DFT results

When Rb2PtF6 (space group P-3m1) (+2.25% shear strain between [11-20] and [1-100]) is calculated with DFT (PBE), the lowest optical phonon at the zone centre (negative if imaginary) is 49.89 cm⁻¹, the mean electronic relative permittivity is 2.329 and the long-wavelength refractive index (mean over directions) is 1.526. Experimentally, unstrained Rb2PtF6 (P-3m1) has a refractive index of 1.542 (powder, at 589 nm, in the basal plane, grain immersion in white light).
When lanthanum yttrium oxide (space group #156) (-1.5% biaxial strain in (10-10), no Poisson relaxation) is calculated with DFT (PBEsol), the lowest optical phonon at the zone centre (negative if imaginary) is 125.5 cm⁻¹.
We ran DFT (PBEsol) on KNbO3 (space group Amm2) (+0.75% shear strain between [100] and [010]) and found that its lowest optical phonon at the zone centre (negative if imaginary) is -46.61 cm⁻¹, its mean electronic relative permittivity is 5.580 and its long-wavelength refractive index (mean over directions) is 2.362. Experimentally, unstrained KNbO3 (Amm2) has an electronic permittivity of 4.69 and a refractive index of 2.3.
We ran PET-OMAD-S (machine-learned potential) on Ge1 Si8 Sn1 (space group #160) and found that its lowest optical phonon at the zone centre (negative if imaginary) is 43.91 cm⁻¹.
When InAlN2 (space group R3m) is calculated with DFT (PBE), the lowest optical phonon at the zone centre (negative if imaginary) is 141.3 cm⁻¹.
We ran DFT (PBEsol) on TiSiO4 (space group F-43m) and found that its lowest optical phonon at the zone centre (negative if imaginary) is 18.85 cm⁻¹, its mean electronic relative permittivity is 2.597, its long-wavelength refractive index (mean over directions) is 1.612 and its birefringence (extraordinary less ordinary index) is 0.000.
When Al1 As2 Ga2 Sb1 (space group #44) (uniaxially strained by -2.25% along [100]) is calculated with PET-OMAD-S (machine-learned potential), the lowest optical phonon at the zone centre (negative if imaginary) is 62.15 cm⁻¹.
When cubic mercuric fluoride (external pressure of 2.5 GPa) is calculated with DFT (PBEsol), the lowest optical phonon at the zone centre (negative if imaginary) is 202.6 cm⁻¹ and the birefringence (extraordinary less ordinary index) is 0.000.